When CuP2 [P21/c] is calculated with r2SCAN+rVV10, the a-axis lattice constant is 5.754 Å, the b-axis lattice constant is 4.776 Å, the c-axis length is 7.480 Å and the unit-cell angle β is 112.61 degrees. Measurements on it find a = 5.8, b = 4.806, c = 7.526 Å (X-ray diffraction, on the paper's own axes).